Calculated properties

Q: What does HSE06 give for IrNiPtTa in Pmmm?
A: The theoretical band-gap energy is 0.00 eV.

Q: What does PBEsol give for Ti2Ag in I4/mmm?
A: The electronic DOS in a window of about ±0.2 eV centered on the Fermi energy is 0.729 states/eV per atom and the Fermi-surface average of v_F is 3.211 10⁵ m/s.

Q: What does PBEsol give for yttrium niobate in P2/c (-1.2% uniaxial strain along [100])?
A: The theoretical minimum direct energy gap is 3.729 eV.
In the lab, unstrained YNbO4 (monoclinic fergusonite, C2/c) shows a band gap of 4.55 eV (powder, UV-vis diffuse reflectance).

Task: estimate the r2SCAN+D3(BJ) result for lithium fluorosulfonate in C2/m (-1.5% biaxial strain in the (001) plane).
Answer: maximum first-shell F–neighbour separation r_max 1.570 Å and out-of-plane strain normal to (001) 0.957 %

Task: estimate the PBEsol result for SrMg4Sc in F-43m (+2.4% uniaxial strain along [110], other dimensions held).
Answer: electronic DOS in a window of about ±0.2 eV centered on the Fermi energy 0.898 states/eV per atom, E_strained − E_unstrained 3.156 meV/atom and tension-positive uniaxial stress 1.488 GPa

Task: estimate the HISS result for GaHfNiPt in P-6m2.
Answer: electronic DOS in a window of about ±0.2 eV centered on the Fermi energy 0.309 states/eV per atom

Q: What does HSE06 give for TaZn in P4/mmm?
A: The softest optical mode frequency at q = 0 (negative if unstable) is 163.4 1/cm.

Q: What does vdW-DF3-opt2 give for alpha-titanium?
A: The mean atomic volume is 16.9 Å³/atom.
As measured, it has a volume of 17.66 Å³/atom (diffraction).